Calculated properties

formula	symmetry	system	method	remark	V/N [A^3/atom]	expt.
tetragonal KN3	-	-	LDA	-	14.7	volume 16.62 Å³/atom (diffraction)
Ca2STe	R3m	-	PET-OMAD-S (machine-learned potential)	-	35.8	-
Rb4ClBr3	Pm-3m	-2.4% uniaxial strain along [110]	BEEF-vdW	-	42.7	-
NaAlO2	I-42d	-	MS2	-	12.1	-
K2CdTe2	Ibam	-	PBEsol	-	37.3	-
Nb2V3Fe	R-3m	-	r2SCAN	-	14.5	-
tetragonal BaO2	I4/mmm	-1% uniaxial strain along [100]	PBEsol	-	16.0	unstrained BaO2 (I4/mmm): volume 16.33 Å³/atom (diffraction)
TiVGe	P4/nmm	-	PET-OMat-S (machine-learned potential)	-	15.2	-
RbNaTeBr4Cl2	C2	-	r2SCAN	-	37.0	-
AlB2N3	Cm	-	rev-vdW-DF2	-	8.7	-
Zr4PtNi	P4/mmm	-	HSE06	-	19.2	-
γ′-TiCo3	-	-3.6% biaxial strain in the (111) plane	r2SCAN	doubtful	10.9	unstrained TiCo3 (Pm-3m): volume 11.80 Å³/atom (diffraction)
Ag7Sn	Fm-3m	+0.5% biaxial strain in the (111) plane	GFN1-xTB (tight binding)	-	18.3	-
RbLiHgF6	P312	-	r2SCAN	-	17.3	-
TiSiO4	C2221	-	LAK	-	20.7	-
AgCu3In2	P3m1	-	r²SCAN-L	-	17.0	-